{"formula": "orthorhombic CoFeB2", "sg": "Pmn2_1", "xc": "PET-OMat-S (machine-learned potential)", "bulk modulus [GPa]": 276}
{"formula": "monoclinic BAlSbAs", "sg": "Pm", "case": "3 + 3 superlattice", "xc": "LDA", "calculated VBM–CBM gap [eV]": 0.0}
{"formula": "InGaAsP", "sg": "Pmm2", "case": "1 + 1 superlattice", "xc": "PBEsol", "V/N [Å³/atom]": 24}
{"formula": "orthorhombic GaAlInN3", "sg": "Pmm2", "case": "1 + 1 superlattice", "xc": "r²SCAN+rVV10", "directionally averaged hole effective mass (harmonic mean) [mₑ]": 0.534}
{"formula": "tungsten disulfide (WS2)", "case": "sheet, two layers, turned 180°, S over a hollow", "xc": "r²SCAN+rVV10", "interlayer binding energy E_b of the two sheets [J/m2]": 0.309}
{"formula": "orthorhombic SnCu2Mg2Sb", "sg": "Pmn2_1", "case": "2 + 2 superlattice", "xc": "r2SCAN", "average DOS within approximately ±0.4 eV of the Fermi level [states/eV per atom]": 0.249}
{"formula": "triclinic ordered Zr0.5Ti0.5Cl4", "sg": "P-1", "case": "2 + 2 superlattice", "xc": "vdW-DF-cx", "remark": "doubtful: it includes the strain energy of another functional's geometry", "formation energy per atom [eV per atom]": -1.8}
{"formula": "PtTe", "case": "sheet, two layers, parallel, Te over Pt", "xc": "r2SCAN", "E_vac − E_F [eV]": 4.8}
{"formula": "rhombohedral AlGaAsP", "sg": "R3m", "case": "4 + 4 superlattice", "xc": "PBE+D3", "V/N [Å³/atom]": 22}
{"formula": "rhombohedral HfZnO3", "sg": "R-3c", "xc": "mBJ", "m_e* [mₑ]": 0.46}
{"formula": "tetragonal FeCr", "sg": "P4/nmm", "case": "2 + 2 superlattice", "xc": "PBEsol", "remark": "not the ground state", "average DOS within approximately ±0.4 eV of the Fermi level [states/eV per atom]": 1.109, "degree of spin polarisation around E_F [%]": 22.20, "maximum spin magnetic moment on a single atom [μB]": 1.910, "isotropically averaged Drude plasma energy [eV]": 5.607, "basal-plane Drude plasma energy ħω_p [eV]": 5.721, "c-axis Drude plasma frequency [eV]": 5.373}
{"formula": "Ruddlesden–Popper Nb2SrLi2O7", "sg": "I4/mmm", "xc": "LDA", "V/N [Å³/atom]": 12, "lab value": "volume 11.76 Å³/atom (diffraction)"}
{"formula": "tetragonal TiZrSr2O6", "sg": "P4/mmm", "case": "2 + 2 superlattice", "xc": "PBE", "m_e* [mₑ]": 0.65}
{"formula": "trigonal lanthanum yttrium oxide (LaYO3)", "sg": "P3m1", "case": "1 + 1 superlattice", "xc": "PBE", "average high-frequency dielectric constant": 4.607}
{"formula": "monoclinic GaAlB4N6", "sg": "Pm", "case": "2 + 2 superlattice", "xc": "r2SCAN", "calculated VBM–CBM gap [eV]": 3.3}
{"formula": "BiSbSe3", "case": "sheet, two layers, turned 180°, Se over Sb", "xc": "PBE+D4", "interlayer binding energy E_b of the two sheets [J/m2]": 0.364}
{"formula": "AlCdC2Ni6", "sg": "P4/mmm", "case": "1 + 1 superlattice", "xc": "PBEsol", "V/N [Å³/atom]": 11}
{"formula": "trigonal NbTaCN", "sg": "P3m1", "case": "2 + 2 superlattice", "xc": "PBE", "density [g cm⁻³]": 11.06, "average nearest-neighbor distance [Å]": 2.233, "a-axis lattice constant [Å]": 3.007, "lattice parameter c [Å]": 11.50, "mean interatomic distance between nitrogen and its 6 nearest neighbouring atoms [Å]": 2.258, "mean interatomic distance between carbon and its 6 nearest neighbouring atoms [Å]": 2.251}
{"formula": "MoSe2", "case": "sheet, two layers, parallel, Se over Se", "xc": "PBE+D3(BJ)", "a-axis lattice constant [Å]": 3.280, "average nearest-neighbor distance [Å]": 2.530, "vertical height h between the lowest and highest atoms [Å]": 10.37, "centre-to-centre interlayer spacing [Å]": 7.011}
{"formula": "bismuth telluride (Bi2Te3)", "case": "sheet, two layers, parallel, Te over Te", "xc": "LDA", "interlayer binding energy E_b of the two sheets [J/m2]": 0.110}
{"formula": "WSSe", "case": "sheet", "xc": "LDA+SOC", "remark": "doubtful: it includes the strain energy of another functional's geometry", "formation energy per atom [eV per atom]": -0.7}
{"formula": "gallium telluride (GaTe)", "case": "sheet, two layers, turned 180°, Te over a hollow", "xc": "PBE+D3(BJ)", "electron affinity (EA) [eV]": 3.9}
{"formula": "trigonal SnPdNiAg", "sg": "P3m1", "xc": "PET-OMat-S (machine-learned potential)", "arithmetic mean of the Voigt and Reuss shear moduli [GPa]": 14.74, "Young's modulus (Voigt–Reuss–Hill average) [GPa]": 41.47, "elastic stiffness c11 [GPa]": 88.27, "elastic stiffness c12 [GPa]": 67.44, "elastic stiffness c13 [GPa]": 56.02, "elastic stiffness c33 [GPa]": 138.1}
{"formula": "orthorhombic ZnGeAsP", "sg": "I2_12_12_1", "case": "1 + 1 superlattice", "xc": "PBEsol", "V/N [Å³/atom]": 21}